Calculated properties

LiK2BiCl6 (space group R3), on the lattice of LiAg2BiCl6 / CAM-B3LYP / theoretical band gap: 7.50 eV
MgCu4Tl (space group F-43m) / LDA / theoretical band gap: 0.00 eV
Ta3Ru (space group Cmcm) / PBEsol / theoretical band gap: 0.00 eV
IrRhAl4 (space group C2/m) / HSE06 / theoretical band gap: 0.00 eV
Hf2SnPtSe8 (space group P2/m), uniaxially strained by +2.4% along [100] / HSE06+D3(BJ) / theoretical band gap: 0.00 eV
Li2O (dilithium oxide) (space group Fm-3m) / PBEsol0 / theoretical band gap: 7.33 eV; vs observed: band gap 8.0 eV (single crystal)
TiTa2Cr (space group P4/mmm) / rSCAN / theoretical band gap: 0.00 eV
LaScNi2Al4 (space group Amm2) / PBEsol / theoretical band gap: 0.00 eV
AgSb3O6 (space group P2/m) / HSE06 / theoretical band gap: 2.12 eV
BaSeI (space group Immm) / sX-LDA / theoretical band gap: 2.66 eV
TiMnRhSn (space group F-43m) / PBEsol (remark: doubtful: the gap is so narrow that the bands may be crossed or inverted) / theoretical band gap: 0.03 eV
MgCdO2 (space group R-3m), +1% biaxial strain in the (0001) plane / HSE06 / theoretical band gap: 2.83 eV
ordered InSb0.5As0.5 (space group I-42d) / PBEsol / theoretical band gap: 0.00 eV; vs observed: InSb0.5As0.5 (alloy, zinc blende, F-43m): band gap 0.11 eV (film, 5 K, magneto-infrared transmission)
Ca2ScO3 (space group Immm) / HSE06 / theoretical band gap: 0.00 eV
InGa3NP2As (space group Pmm2), under biaxial strain of +3% in the (001) plane / CAM-B3LYP / theoretical band gap: 3.22 eV
MgAg2SiSe4 (space group Pmn21) / DD-r2SCANH / theoretical band gap: 2.39 eV
V2B3 (space group Cmcm), under biaxial strain of +2% in the (001) plane / r2SCAN+D3(BJ) / theoretical band gap: 0.00 eV
ordered LiGaSe0.5Te1.5 (space group C2) / PBE0+SOC / theoretical band gap: 3.04 eV
alpha-ThSi2-type LaGe2 (space group I41/amd) / HSE06 / theoretical band gap: 0.00 eV; vs observed: band gap 0 eV (ThSi2 type (tI12), a metal, no gap)
beta-divanadium nitride / PBEsol+DMFT / theoretical band gap: 0.00 eV
Li2Tl2STe3 (space group C2), -0.5% biaxial strain in the (001) plane / LDA / theoretical band gap: 0.56 eV
ordered KCuSe0.75S0.25 (space group Imm2) / HSE06 / theoretical band gap: 1.30 eV
Pb3CdSe2Te2 (space group R3m) / PBEsol / theoretical band gap: 0.47 eV
ordered In0.75Al0.25P0.25As0.75 (space group Pmm2), at p = 4 GPa / PBEsol / theoretical band gap: 0.57 eV